We ran DD-RSH-CAM on beta-OPb [Pbcm] and found that its calculated E_gap is 3.24 eV. Measurements on it find a band gap of 2.7 eV (β-OPb massicot, orthorhombic). When Hf₂NZr [Cmmm] is calculated with OFR2, the density of states within about 0.4 eV of the Fermi energy is 0.531 states/eV per atom. We ran MACE-MPA-0 (machine-learned potential) on BaCoMg₂ [Cmcm] and found that its modulus of rigidity (Hill average) is 21.20 GPa, its Young's modulus (Voigt–Reuss–Hill average) is 52.13 GPa, its maximum phonon frequency at Γ (simulation cell) is 253.0 cm-1, its VRH Poisson's ratio is 0.229, its isotropic aggregate V_P is 3.960 km/s and its aggregate shear-wave velocity V_S is 2.346 km/s. We ran DFT (r2SCAN) on Ga₄LaMg [F4̄3m] and found that its E_form is -0.29 eV per atom. When BaLa₂N₂O₂Sr [R3m] (1/1 superlattice) is calculated with MACE-MPA-0+D3(BJ) (machine-learned potential), the bulk modulus is 96 GPa. We ran DFT (PBEsol) on Al₂Se₃ [Imm2] and found that its V/N is 24.6 Å³ per atom. Experiment gives Al2Se3 (Cc) a volume of 24.63 Å³/atom (diffraction). When Ta₂TiW [P4/mmm] is calculated with PBEsol+DMFT, the maximum dynamically screened moment of a d shell in the paramagnetic state is 0.258 μ_B, the largest equal-time local magnetic moment of any d shell is 1.634 μ_B and the quasi-particle mass in units of the bare band mass is 1.091. When Nb2CoIrSi2 [P-4m2] (2 + 2 superlattice) is calculated with DFT-LDA, the V/N is 15.5 Å³ per atom. We ran PET-MAD-S 1.6 (machine-learned potential) on BeCu2SiSe4 [Amm2] and found that its modulus of rigidity (Hill average) is 32.72 GPa, its Young's modulus (Voigt–Reuss–Hill average) is 84.76 GPa, its VRH Poisson's ratio is 0.295, its isotropic aggregate V_P is 4.727 km/s, its aggregate shear-wave velocity V_S is 2.548 km/s and its Θ_D (elastic) is 313.1 K. When Ti2Co4CuRh [P4/mmm] (2 + 2 superlattice) is calculated with PBEsol+DMFT, the maximum dynamically screened moment of a d shell in the paramagnetic state is 0.348 μ_B, the largest equal-time local magnetic moment of any d shell is 1.621 μ_B and the quasi-particle mass in units of the bare band mass is 1.554. We ran DFT (PBEsol) on CaMgN₃P [Cm] (2/2 superlattice) and found that its strong optical absorption onset E_onset at 10 μm⁻¹ is 4.073 eV, its reflectance (589 nm) is 15.46 %, its index of refraction n for 589 nm light is 2.296, its optical constant k at λ = 589 nm is 0.000, its index of refraction n for 193 nm light is 2.457 and its optical constant k at λ = 193 nm is 1.143. When Heusler Co₂SnTi [Fm3̄m] is calculated with DFT (r2SCAN), the E_form is -0.39 eV per atom. Experiment gives it a formation enthalpy of -154 kJ/mol, or -0.398 eV/atom (powder, 298 K, high-temperature direct synthesis calorimetry). We ran DFT (PBEsol) on C15 V₂Zr [Fd3̄m] and found that its D_calc is 6.717 g/cm^3, its nearest-neighbor distance averaged over all atoms is 2.713 Å, its lattice parameter along the a axis is 7.255 Å and its average distance from Zr to its 16 nearest neighbors is 3.041 Å. Measurements on it find a density of 6.4 g/cm³ and a = 7.439 Å (C15). When CuRuSc₂ [Fm3̄m] is calculated with hybrid DFT (HSE06), the E_form is -0.54 eV per atom. When Mg2SnGeO6 [Amm2] (2 + 2 superlattice) is calculated with DFT (r2SCAN), the D_calc is 5.596 g/cm^3, the nearest-neighbor distance averaged over all atoms is 1.984 Å, the lattice parameter along the a axis is 14.37 Å, the cell parameter along the b axis is 2.908 Å, the length of lattice vector c is 9.544 Å and the average distance from Ge to its 6 nearest neighbors is 1.928 Å. We ran WC on SbSeTe [C2/m] (remark: doubtful: the gap is so narrow that the bands may be inverted) and found that its orientationally averaged effective hole mass (harmonic average) is 0.461 mₑ. We ran SCAN on CHf₄ [Pm3̄m] and found that its density of states within about 0.4 eV of the Fermi energy is 1.089 states/eV per atom. When NiAs-type AlAs is calculated with PET-OMAD-S (machine-learned potential), the elastic tensor component C44 is 18.78 GPa, the VRH Poisson's ratio is 0.349, the isotropic aggregate V_P is 5.066 km/s, the aggregate shear-wave velocity V_S is 2.440 km/s and the Θ_D (elastic) is 311.5 K. In the lab, AlAs (F-43m) shows a longitudinal speed of sound of 5.7 km/s (approximate, derived from GaAs/AlAs superlattice line frequencies with elastic model, along growth axis, Raman folded acoustic phonons). In the lab, AlAs (cubic, F-43m) shows a Debye temperature of 417 K (300 K). In the lab, AlAs (zincblende, F-43m) shows a Poisson's ratio of 0.3. We ran rev-vdW-DF2 on MoSe₂Te₂V [P3m1] and found that its V/N is 22.6 Å³ per atom. When Ag₄BiSb [F4̄3m] is calculated with DFT-LDA, the density of states within about 0.4 eV of the Fermi energy is 0.364 states/eV per atom. When cubic CaGeO3 perovskite [Pm-3m] is calculated with hybrid DFT (HSE06), the D_calc is 5.139 g/cm^3, the nearest-neighbor distance averaged over all atoms is 2.020 Å, the lattice parameter along the a axis is 3.731 Å and the average distance from Ge to its 6 nearest neighbors is 1.865 Å. In experiments on CaGeO3 (perovskite, Pnma), the density is 5.17 g/cm³. We ran TASK on Bi₂Eu₂Sr [P3̄m1] and found that its calculated E_gap is 0.00 eV. We ran r²SCAN+D3(BJ) on GeRu₄Si [Pmc2₁] (1/1 superlattice) and found that its density of states within about 0.4 eV of the Fermi energy is 0.776 states/eV per atom. We ran MACE-MPA-0 (machine-learned potential) on TiAlRu [Pmma] (2 + 2 superlattice) and found that its modulus of rigidity (Hill average) is 52.72 GPa, its Young's modulus (Voigt–Reuss–Hill average) is 139.7 GPa, its VRH Poisson's ratio is 0.324, its isotropic aggregate V_P is 5.611 km/s, its aggregate shear-wave velocity V_S is 2.860 km/s and its Θ_D (elastic) is 386.0 K. When AgAl [P21/m] is calculated with r²SCAN-L (remark: doubtful: it includes the strain energy of another functional's geometry), the E_form is 0.01 eV per atom. When LaPd₂Zr₂ [I4/mmm] is calculated with DFT (r2SCAN), the E_form is -0.50 eV per atom. When Al₂CoPt₂ [Imm2] is calculated with DFT (r2SCAN), the density of states within about 0.4 eV of the Fermi energy is 0.637 states/eV per atom. When AuCu₂PdSn₂ [P4/nmm] (2/2 superlattice) is calculated with MACE-MPA-0 (machine-learned potential), the bulk modulus is 88 GPa. When Al₂MgSe₄ [P4̄2m] is calculated with WC, the conduction-band effective mass is 0.19 mₑ. When TiFe2Al [Fm-3m] is calculated with AM05, the magnetic moment per atom is 0.23 μB per atom. When TiFe2Al (phase not stated) is measured, the saturation moment per atom is 0.0275 μB (4.2 K). We ran TASK on PbPdPtYb [P4/mmm] (1/1 superlattice) and found that its density of states within about 0.4 eV of the Fermi energy is 0.332 states/eV per atom. When GeO₄Sn [Cmmm] is calculated with rigid-ion Morse (force field), the V/N is 10.6 Å³ per atom.